First-principles data

Crystal; Symmetry; Case; Theory; Result; experiment
(0001) In₂Mg₂SeS₄ surface; P3̄m1; -; r2SCAN+rVV10; ionization potential 5.40 eV; -
Be8GeSi2As2Se7; Pmm2; -; DFT (r2SCAN); magnetic moment 0.00 μB/atom; -
ZrHfZn₂N₄; Pmc2₁; -; DFT (r2SCAN); formation energy -1.10 eV/atom; -
(213̄1) TiGe₂ surface; P6₂22; -; DFT (r2SCAN); surface energy 1.44 J/m2; -
Zr₃Sc₅N₈; R3̄m; -; anisotropic Eliashberg theory in r2SCAN; superconducting temperature by anisotropic Eliashberg theory in r2SCAN, with any correction for spin-orbit coupling 0.5 K; -
SnInCa; P6₃mc; -; DFT (r2SCAN); "shear modulus 22 GPa; Young's modulus 56 GPa"; -
Nb₃ScO₆; R3̄; -; hybrid DFT (HSE06); formation energy -2.76 eV/atom; -
V₂FeO₆; C2/c; -; r2SCAN+U; formation energy -2.19 eV/atom; V2FeO6 (phase not stated): formation enthalpy = -1899 kJ/mol (298 K)
Be₂N₃H₃B₂F₄; P1; -; TASK; calculated band gap 5.82 eV; -
Pt₃Si₄; Pnma; -; DFT (r2SCAN); volume 15.8 Å³/atom; -
A-type Sc₂O₃; -; -; DFT (r2SCAN); formation energy -3.73 eV/atom; Sc2O3 (Ia-3): formation enthalpy = -455.4 kcal/mol (298 K)
(210) cubic In₂CaS₄ surface; -; -; DFT (r2SCAN); surface energy 0.53 J/m2; -
Ru2Ir2BeSi2; Pnma; -; DFT-PBEsol; bulk modulus 278 GPa; -
DyMg7; I4/mmm; -; DFT (r2SCAN); volume 23.9 Å³/atom; -
Re₂SiP₂; P4̄c2; -; DFT (r2SCAN); magnetic moment 0.00 μB/atom; -
Cu₂SrS₂; P3̄m1; -; hybrid DFT (HSE06); magnetic moment 0.00 μB/atom; -
(112̄6) TaZr₂B₆ surface; P6/mmm; -; DFT (r2SCAN); work function 3.99 eV; -
orthorhombic BaGe₂; -; temperature: 300; r2SCAN+rVV10; "lattice thermal conductivity in its best direction at 300 K by the Boltzmann equation in r2SCAN 1.29 W/(m K); mean lattice thermal conductivity with one isotope of each element at 300 K by the Boltzmann equation in r2SCAN 1.17 W/(m K); share of the heat-carrying phonons' scattering that is by four-phonon collisions at 300 K by the Boltzmann equation in r2SCAN 9.3 %; free path beyond which half of the heat is carried at 300 K by the Boltzmann equation in r2SCAN 23.1 nm; lattice thermal conductivity along a at 300 K by the Boltzmann equation in r2SCAN 1.02 W/(m K); lattice thermal conductivity along b at 300 K by the Boltzmann equation in r2SCAN 1.29 W/(m K)"; -
LiCaZn3Al4; P4/mmm; (111) surface; DFT-PBEsol; surface energy 1.00 J/m2; -
Al4V2O11; P321; -; r2SCAN+D4; magnetic moment 0.00 μB/atom; -
GaCsSi₇Te₁₂; P1; -; hybrid DFT (HSE06); "calculated least direct gap 2.47 eV; calculated band gap with spin-orbit coupling 2.43 eV; density 3.36 g/cm³; energy above competing phases 22 meV/atom"; -
RbInP; C2/m; -; r2SCAN+rVV10; formation energy -0.53 eV/atom; -
AlAu₂Sr; Pnma; -; DFT (r2SCAN); "density 9.48 g/cm³; energy above competing phases 45 meV/atom; cohesive energy 3.77 eV/atom; states at Fermi level 0.28 per eV per atom"; -
PtPbS₃; Pnma; -; r2SCAN+rVV10; "shear modulus 28 GPa; Young's modulus 71 GPa"; -
Tm3YO6; Pm; -; hybrid DFT (HSE06); volume 13.1 Å³/atom; -
pyrite-type OsTe₂; -; -; hybrid DFT (HSE06); calculated least direct gap 0.55 eV; -
ScMoC2; P63/mmc; spin-orbit: if heavy; DFT (r2SCAN); "phonon-limited resistivity at 300 K along the best direction in r2SCAN, with any correction for spin-orbit coupling 92.02 μΩ cm; ratio of the highest to the lowest resistivity by direction in r2SCAN, with any correction for spin-orbit coupling 2.39; phonon-limited resistivity at 77 K by Ziman's formula 14.18 μΩ cm; rise of the phonon-limited resistivity with temperature at 300 K in r2SCAN, with any correction for spin-orbit coupling 0.414 % per K; Drude lifetime of the electrons at 300 K in r2SCAN, with any correction for spin-orbit coupling 2.2 fs; plasma energy in r2SCAN, with any correction for spin-orbit coupling 4.41 eV"; -
Sc₂PbTe₃Se; Pnma; -; DFT (r2SCAN); formation energy -1.23 eV/atom; -
CdTe2; Pnnm; -; r2SCAN+rVV10; calculated band gap 0.16 eV; CdTe2 (Pa-3): band gap = 1.08 eV (film, indirect gap)
Si2C; P21; -; DFT (r2SCAN); formation energy 0.39 eV/atom; -
GaErRb₂F₆; Fm3̄m; -; r2SCAN+rVV10; "density 4.55 g/cm³; energy above competing phases 207 meV/atom"; -
VAl₂S₄; P3̄m1; -; r2SCAN+rVV10; magnetic moment 0.00 μB/atom; -